Task: estimate the GW (G0W0 from PBE) result for Li₂NaKSe₂ in P4mm, #99 ((001)-plane biaxial strain: +2%).
Answer: calculated band-gap energy 3.63 eV

Q: What does PBE give for Ba2ZrTiO6 in P4/mmm (at 4 GPa)?
A: The calculated band-gap energy is 1.94 eV.
When Ba2ZrTiO6 (alloy, Pm-3m) at ambient pressure is measured, the band gap is 3.3 eV (diffuse reflectance).